First-principles data

Compound  Symmetry  System  Theory  Remark  Result  measured
Mg1 Mo5 S8  F-43m, cubic  -  r2SCAN  -  formation energy -0.76 eV per atom  -
Cr2As  Fm-3m  -  r2SCAN  not the ground state  density of states within about 0.4 eV of the Fermi level 0.760 states/eV per atom; spin polarisation near the Fermi level -12.51 %; largest spin moment on one atom 3.320 μB  Cr2As (P4/nmm): ordered moment = 1.34 μB (for Cr, neutron diffraction)
Ni1 O6 Pt1 Sr2  R-3, rhombohedral  -1.5% biaxial strain parallel to (11-20)  r2SCAN  -  lattice constant c 12.90 Å; density 7.524 g/cm³; mean distance to the nearest neighbour 2.031 Å; shortest distance from O to its first shell of neighbours 1.907 Å; longest distance from O to its first shell of neighbours 2.021 Å; strain normal to the (11-20) plane 1.494 %  -
Al2 As2 Ga2 In1 P3  Cm, monoclinic  -  r2SCAN  -  calculated smallest direct gap 1.859 eV  -
bcc Sn  Im-3m  at 1.5 GPa  PBEsol  -  density of states within about 0.2 eV of the Fermi level 0.554 states/eV per atom; mean Fermi velocity 15.33 10⁵ m/s  -
anticotunnite Li2O  -  -  MN15  -  calculated band gap 9.34 eV  Li2O (Fm-3m): optical gap = 6.6 eV (optical absorption)
ordered LaAs0.8Sb0.2  I4/mmm, tetragonal  -  PET-OMat-S (machine-learned potential)  without LO-TO splitting  highest zone-center phonon frequency 165 cm⁻¹  -
O1 Sb1 Se1  I4/mmm, tetragonal  -  HSE06  doubtful: it includes the strain energy of another functional's geometry  formation energy -0.61 eV per atom  -
C1 Ga1 Mn1 W1  P-6m2, hexagonal  -  PBEsol+DMFT  -  calculated band gap 0.00 eV  -
Ga3 Mo1 Zr4  I4/mcm, tetragonal  at p = 8 GPa  r2SCAN  -  lattice constant a 10.49 Å; lattice constant c 5.162 Å; density 7.840 g/cm³; mean distance to the nearest neighbour 2.706 Å; shortest distance from Ga to its first shell of neighbours 2.581 Å; longest distance from Ga to its first shell of neighbours 2.983 Å  -
ordered Ga0.5Al0.5Te  P-6m2, hexagonal  -  r²SCAN+D3(BJ)  -  volume 30.8 Å³ per atom  -
Re1 Se3 Te1 V1  Pm, monoclinic  -  rev-vdW-DF2  -  volume 21.4 Å³ per atom  -
MoCr5AlGa  Pmm2  +2.4% biaxial strain in the (001) plane  PBEsol  -  density of states within about 0.2 eV of the Fermi level 0.676 states/eV per atom; energy relative to the unstrained cell 19.37 meV/atom; mean in-plane stress, positive in tension 10.33 GPa  -
Mg6Rh8ZnCd  Cmmm  -  optPBE-vdW  -  density of states within about 0.4 eV of the Fermi level 0.815 states/eV per atom  -
Co3 Cu7  Cm, monoclinic  -  PBEsol  -  density 9.331 g/cm³; mean distance to the nearest neighbour 2.454 Å; lattice constant a 15.40 Å; lattice constant b 2.488 Å; lattice constant c 5.956 Å; β of the conventional cell 104.2 °  -
Bi1 S6 Sr2 Ti1  R-3, rhombohedral  -  r2SCAN  -  density 4.221 g/cm³; mean distance to the nearest neighbour 2.564 Å; lattice constant a 7.185 Å; lattice constant c 16.48 Å; mean distance from the S site to its 2 nearest neighbours 2.577 Å  -